According to GGA-PBEsol, Ta2NbRu3 (P4/mmm) has a lattice parameter along the a axis of 3.040 angstrom, a lattice parameter c of 10.12 angstrom, a density of 13.46 g/cc, a mean distance to the closest neighbouring atom of 2.685 angstrom, a minimum distance from Ru to its nearest neighbors of 2.636 angstrom and a maximum first-shell Ru–neighbour separation r_max of 3.206 angstrom.
According to SevenNet-0 (machine-learned potential), NiMo (P-6m2) has an E_form of 0.0 eV per atom.
At the r2SCAN+D3(BJ)-ATM level, In₆PAs₅ (P3m1) (+2.4% biaxial strain in the (0001) plane, other dimensions held) shows an energy relative to the unstrained structure of 13.78 meV/atom and an avg. in-plane stress (+ = tension) of 3.088 GPa.
According to vdW-DF-cx, ScAlN₂ (C2/m) has an electron band mass of 0.34 mₑ.
At the MACE-MPA-0 (machine-learned potential) level, Y2O2Se (I4/mmm) shows a volume of 18 A^3/atom.
According to LDA+U, Sn₂SbTaO₆ (Amm2) has a calculated lowest direct band-gap energy E_dir of 1.248 eV.
According to r²SCAN, Pb₂TiRuO₆ (P4/mmm) (remark: doubtful) has a volume of 12 A^3/atom.
According to r²SCAN, Hg₃BN₃ (P4/mmm) has a volume of 14 A^3/atom.
According to revPBE, a two-dimensional structure of ZrPtS₂Se₂ (+0.75% uniaxial strain in its plane, at right angles to a shortest lattice vector) has a calculated lowest direct band-gap energy E_dir of 0.896 eV.
According to vdW-DF-cx, ScCu₃Se₃ (R3̄) (+3% biaxial strain in the (0001) plane, other dimensions held) has a harmonic mean of the directional hole effective masses of 0.328 mₑ, an energy relative to the unstrained structure of 14.40 meV/atom and an avg. in-plane stress (+ = tension) of 3.848 GPa.
According to rev-vdW-DF2, Ge2BiSbTe5 (R3m) has a volume of 31 A^3/atom.
At the r2SCAN+rVV10 level, Re2SSe3 (P3m1) shows a mean density of states in a window of roughly ±0.2 eV centred on EF of 0.712 states/eV per atom.
At the optB88-vdW level, Ag₂VNbO₆ (R3) (remark: doubtful) shows an electron band mass of 1.92 mₑ.
According to PBE+U, HgFe₂As₄O₁₄ (P1̄) has an E_form of -1.6 eV per atom.
According to GGA-PBEsol, TiCoSi (Pnma) has a volume of 13 A^3/atom.
According to GGA-PBEsol, MgCaO₂ (R3̄m) has a density of 3.500 g/cc, a mean distance to the closest neighbouring atom of 2.219 angstrom, a lattice parameter along the a axis of 3.184 angstrom, a lattice parameter c of 15.62 angstrom and an average distance from the Ca site to its 6 nearest neighbors of 2.327 angstrom.
At the PET-OMAD-S+D3(BJ) (machine-learned potential) level, CsKTe (F4̄3m) shows a volume of 48 A^3/atom.
According to GGA-PBE, zirconium titanate (ZrTiO₄) (I4̄m2) (-1% biaxial strain in the (001) plane) has a volume of 13 A^3/atom.
At the DFT-LDA level, SbFeO₃ (R3c) (spins ferromagnetic) shows a volume of 11 A^3/atom.
According to rev-vdW-DF2, Sn₃PtSe₈ (C2/m) (+0.5% biaxial strain in the (001) plane) has a lattice parameter along the a axis of 11.83 angstrom, a lattice parameter b of 7.707 angstrom, a lattice parameter c of 6.633 angstrom, a density of 6.496 g/cc, a mean distance to the closest neighbouring atom of 2.620 angstrom and a minimum distance from Pt to its nearest neighbors of 2.539 angstrom.
At the PET-OMAD-S (machine-learned potential) level, In₄AlSb₅ (Imm2) shows a lowest Γ-point phonon frequency excluding acoustic modes (imaginary reported as negative) of 34.64 cm⁻¹.
At the PBE+U level, thortveitite-type cadmium pyrovanadate shows a volume of 15 A^3/atom. Measurements on Cd2V2O7 (P-1) find a volume of 12.79 Å³/atom (296 K, diffraction).
At the CHGNet 0.3.0 (machine-learned potential) level, rhombohedral nickel subselenide (R32) (remark: without LO-TO splitting) shows an ω_max(Γ) of 197 cm⁻¹.
According to MACE-MPA-0 (machine-learned potential), MgZnGeSb₂ (P6̄m2) has a volume of 27 A^3/atom.
According to GGA-PBE, Al₂B₃N₃P₂ (Cm) has an E_form of -0.5 eV per atom.
At the SevenNet-0 (machine-learned potential) level, IrCo3Si8 (Cmmm) shows a volume of 14 A^3/atom.
According to GGA-PBEsol, α-ditin pyrophosphate (-1.5% biaxial strain in the (001) plane) has a volume of 15 A^3/atom. Measurements on unstrained Sn2P2O7 (P-1) find a volume of 15.01 Å³/atom (93 K, diffraction).
At the GGA-PBEsol level, K₂MgO₂ (Immm) (on the lattice of K2PdO2) shows a lowest Γ-point phonon frequency excluding acoustic modes (imaginary reported as negative) of 78.29 cm⁻¹.
At the PET-MAD-S 1.6 (machine-learned potential) level, Pt₂Cd₃Sn (R3m) shows a G_Hill of 16.62 GPa, a modulus of elasticity (Hill average) of 47.09 GPa, a C11 of 117.2 GPa, a C12 of 84.50 GPa, a C13 of 82.26 GPa and a C33 of 114.7 GPa.
At the GGA-PBEsol level, Tl₃AsS₃ (R3m) shows a harmonic mean of the directional hole effective masses of 0.367 mₑ.
At the DFT-LDA level, Ge₅STe₄ (Cm) (-1.2% biaxial strain in the (001) plane) shows an electron band mass of 0.27 mₑ.
At the AM05 level, CuAg (Pm3̄m) shows a mean density of states in a window of roughly ±0.2 eV centred on EF of 0.285 states/eV per atom, a Fermi velocity averaged over the Fermi surface of 12.63 10⁵ m/s, a C11 of 133.4 GPa, a C12 of 133.8 GPa and a C44 of 82.94 GPa.